First-principles data

crystal	symmetry	system	observed	functional	remark	calculated minimum direct band gap [eV]
rhombohedral Sr2Cl2BrI	R3m, No. 160	-	-	GLLB-SC	-	7.677
orthorhombic GeSiO4	C222_1, No. 20	(110)-oriented surface, slab thickness = 10.0 Å	-	PBE0@PBE	-	6.543
trigonal lithium indium telluride	P3m1, No. 156	(11-20)-oriented surface, slab thickness = 6.8 Å	bulk LiInTe2 (tetragonal, I-42d): band gap 1.5 eV (direct)	HSE06+D3(BJ)	-	2.093
rhombohedral indium oxide	-	(0001)-oriented surface, slab thickness = 7.3 Å	bulk In2O3 (cubic bixbyite, Ia-3): band gap 2.7 eV (single crystal, photoemission)	HSE	-	3.082
1T-SnSSe	-	two-dimensional (2D) nanosheet, 3L	-	HSE06@PBE	-	1.683
wurtzite aluminum phosphide	P6_3mc, No. 186	(11-20)-oriented surface, slab thickness = 3.9 Å	bulk AlP (F-43m): smallest direct gap 3.56 eV (300 K)	LDA	-	2.322
trigonal RbLi2H3	P-3m1, No. 164	(11-20)-oriented surface, slab thickness = 5.0 Å	-	HSE	doubtful: the cells may differ in a second way, such as a distortion that only some of them made, so their differences needn't come from the stated change	3.866
alpha-magnesium hydride	-	(001)-oriented surface, slab thickness = 15.0 Å	-	HSE06@PBE	-	5.085
rhombohedral MoSTe	R3m, No. 160	-	-	HSE06@PBE	-	1.823
thortveitite-type indium germanate	-	(110)-oriented surface, slab thickness = 10.6 Å	bulk In2Ge2O7 (C2/m): band gap 4.43 eV	HSE06@PBE	-	3.386
rutile SnO2	P42/mnm	(100) surface, 11.9 Å film	bulk SnO2 (rutile, P42/mnm): band gap 3.7 eV	HSE06@PBE	-	3.079
monoclinic InGa3Se4	Cm, No. 8	-	-	PBE+D3(BJ)	-	0.558
hexagonal lutetium oxide	-	(0001)-oriented surface, slab thickness = 17.2 Å	bulk Lu2O3 (cubic, Ia-3): band gap 5.8 eV	HSE06@PBE	-	5.668
monoclinic Ga4N3Cl3	Cm, No. 8	-	-	HSE06@PBE	-	3.438
BN	P-6m2	sheet, 1 layer	BN (hexagonal (h-BN), P63/mmc): smallest direct gap 6.4 eV (film, 300 K, photocurrent spectroscopy)	HSE06@PBE	-	6.122
trigonal CdZnSe2	P3m1, No. 156	(11-20)-oriented surface, slab thickness = 6.2 Å	bulk CdZnSe2 (alloy, F-43m): band gap 2.1 eV (experimental value quoted from Adachi's 2009 compilation)	HSE06@PBE	-	2.840
monoclinic In4GaAlN6	Cm, No. 8	(010)-oriented surface, slab thickness = 15.3 Å	-	GGA-PBEsol	-	0.676
tetragonal YSc2InN4	I-4m2, No. 119	(100)-oriented surface, slab thickness = 4.6 Å	-	GGA-PBEsol	-	0.968
Mg2Ge3O8	-	(100) slab, ~10 Å thick, indexed on the ordered crystal's axes	-	HSE06@PBE	-	5.211
rhombohedral GeBi2Te4	R-3m, No. 166	two-dimensional (2D) nanosheet, 2L	bulk GeBi2Te4 (R-3m): band gap 0.18 eV	HSEsol	-	0.946
greenockite (cadmium sulfide)	-	(10-10)-oriented surface, slab thickness = 10.7 Å	bulk CdS (P63mc): band gap 2.58 eV (at 1.3 K)	GGA-PBE	-	1.527
trigonal Te	P3121	-	band gap 0.32 eV (300 K, direct)	HSE03	-	0.512
orthorhombic HAlO2	Cmc2_1, No. 36	two-dimensional (2D) nanosheet, 1 ML	-	HSE06@PBE	-	5.888
orthorhombic MgZnHF3	Cmcm, No. 63	(110)-oriented surface, slab thickness = 4.5 Å	-	GGA-PBEsol	-	5.927